Calculated properties

When Ba4Ga3Si (Pmm2, orthorhombic) is calculated with WC (remark: doubtful: it includes the strain energy of another functional's geometry), the heat of formation is -0.48 eV/atom.
When La8As2Sb2SeS3 (C2/m) is calculated with PET-OMat-S (machine-learned potential), the Voigt–Reuss–Hill shear modulus is 34.18 GPa, the Young's modulus E in the Hill approximation is 87.30 GPa, the Hill-averaged Poisson ratio is 0.277, the polycrystalline P-wave velocity is 4.310 km/s, the transverse acoustic velocity v_T in polycrystalline form is 2.393 km/s and the θ_D from elastic constants is 257.7 K.
We ran r2SCAN meta-GGA on AgBaO4Sb (P-42c, tetragonal) (remark: doubtful) and found that its m_h* (harmonic average over directions) is 2.471 mₑ.
We ran MS2 on NaAg3TiTe4 (P-43m) (remark: doubtful: it includes the strain energy of another functional's geometry) and found that its heat of formation is -0.43 eV/atom.
We ran DFT (PBEsol) on ErGa4Ti2 (I4/mmm, tetragonal) (+1% biaxial strain in the (001) plane) and found that its cell volume per atom is 17.3 Å3/atom. In the lab, unstrained ErGa4Ti2 (I4/mmm) shows a volume of 17.57 Å³/atom (diffraction).
We ran GW (G0W0 from PBE) on L12 Al3Ti (Pm-3m, cubic) and found that its calculated energy band gap is 0.00 eV. In the lab, Al3Ti (phase not stated) shows a band gap of 0 eV (metallic, no gap).
When ordered CuI0.75Cl0.25 (P-43m, cubic) (-1.5% biaxial strain in the (001) plane) is calculated with r2SCAN meta-GGA, the theoretical density is 5.568 g/cc, the average nearest-neighbor distance is 2.461 Å and the strain perpendicular to the (001) plane is 2.251 %.
We ran r2SCAN+rVV10 on CuMn7O8 (P4/mmm, tetragonal) (on the lattice of Mg7CuO8) and found that its mean density of states in a window of roughly ±0.4 eV centred on E_F is 0.346 states/eV per atom, its spin polarization near the Fermi level is 45.61 % and its maximum atom-resolved spin moment is 4.166 μB.
We ran DFT-LDA on AsCdI (P2_1/m, monoclinic) and found that its cell volume per atom is 30.9 Å3/atom.
When NbSeSi (P4/nmm, tetragonal) (-0.8% biaxial strain in the (001) plane) is calculated with HSE06+D3(BJ), the calculated energy band gap is 0.00 eV.
When O4PtSe (Cmcm, orthorhombic) (at 2.5 GPa) is calculated with r2SCAN meta-GGA, the m_h* (harmonic average over directions) is 2.301 mₑ.
We ran r2SCAN meta-GGA on Rh3Co2 (R-3m) and found that its mean density of states in a window of roughly ±0.2 eV centred on E_F is 1.156 states/eV per atom, its spin polarization near the Fermi level is -22.85 % and its maximum atom-resolved spin moment is 2.054 μB.